Simulation summary

compound	symmetry	system	observed	theory	remark	result
cesium cobalt trichloride	P6₃/mmc, No. 194	+0.75% equibiaxial strain in (0001)	CsCoCl3 (P63/mmc): ordered moment 3.11 μB (for Co, extrapolated to 0 K, by neutron diffraction, on a single crystal)	DFT-LDA	-	N(E) within ~0.2 eV of E_F 0.951 states/eV per atom; electron spin polarization in an energy window around E_F -99.91 %; largest atomic spin magnetic moment 2.395 Bohr magnetons
Heusler MnCo₂Si	-	-	ordered moment 3.6 μB (L21, for Mn)	r²SCAN	-	N(E) within ~0.2 eV of E_F 0.279 states/eV per atom; mean Fermi speed 5.684 10⁵ m/s; electron spin polarization in an energy window around E_F 98.98 %; largest atomic spin magnetic moment 3.153 Bohr magnetons
TiRu2MoN4	P-3m1	-	-	r²SCAN	-	N(E) within ~0.2 eV of E_F 0.816 states/eV per atom
La3 Lu1 Mg4	P4/mmm, No. 123	-	-	r²SCAN	-	N(E) within ~0.2 eV of E_F 1.057 states/eV per atom
Sc2AgZn	Pmma	+0.5% biaxial strain in the (001) plane	-	GGA-PBEsol	-	N(E) within ~0.2 eV of E_F 0.862 states/eV per atom; energy difference ΔE with respect to the unstrained lattice 0.461 meV/atom; mean in-plane stress σ_∥ (positive = tensile) 0.689 GPa
Ti2ZrSe5Te	P3m1	+3% biaxial strain in the (0001) plane, other dimensions held	-	DFT-LDA	doubtful: the average over energy may be far from the value at the Fermi level itself, and can even change the other way	N(E) within ~0.2 eV of E_F 0.289 states/eV per atom
Ag1 Ba1 Sn6	P4/mmm, No. 123	-	-	SOGGA	-	N(E) within ~0.2 eV of E_F 0.444 states/eV per atom
Ir1 Ni1 Sr2	R3m, No. 160	-	-	GGA-PBEsol	-	N(E) within ~0.2 eV of E_F 1.248 states/eV per atom; mean Fermi speed 2.131 10⁵ m/s
In2GaTe2S	P4mm	at 3 GPa	-	r2SCAN+D3(BJ)	-	N(E) within ~0.2 eV of E_F 0.364 states/eV per atom
Ba1 Mg2 Si2 Sr1	P4mm, No. 99	-	-	SCAN	-	N(E) within ~0.2 eV of E_F 0.069 states/eV per atom
RuO2	P42/mnm	+3% shear strain between [110] and [001]	-	TPSS	-	N(E) within ~0.2 eV of E_F 0.535 states/eV per atom
C1 Co1 Pd1 Y2	P4/mmm, No. 123	+2% equibiaxial strain in (001)	-	GGA-PBEsol	-	N(E) within ~0.2 eV of E_F 0.475 states/eV per atom; energy difference ΔE with respect to the unstrained lattice 11.16 meV/atom; mean in-plane stress σ_∥ (positive = tensile) 5.096 GPa